MgSnSTe (R3m, #160) was studied in DFT-PBE (remark: doubtful: it includes the strain energy of another functional's geometry), where its enthalpy of formation equals -0.64 eV/atom. Within optB88-vdW, substitutional chlorine on the selenium site in Mo2S3Se (P3m1, #156) (1 in 4) is found to have a calculated largest eigenvalue gap in the neighborhood of the Fermi level of 0.550 eV and a calculated E_gap (HOMO-LUMO) of 0.000 eV. Experimentally, Mo2S3Se (alloy, P63/mmc) has an optical gap of 1.79 eV (1 layer, photoluminescence). TiGe2O6 (C222, #21) was studied in MS2 (remark: doubtful: it includes the strain energy of another functional's geometry), where its enthalpy of formation equals -2.03 eV/atom. Within PET-OMat-S (machine-learned potential), NbMo2WSe8 (Pmm2, #25) (remark: doubtful: it includes the strain energy of another functional's geometry) is found to have an enthalpy of formation of -0.67 eV/atom.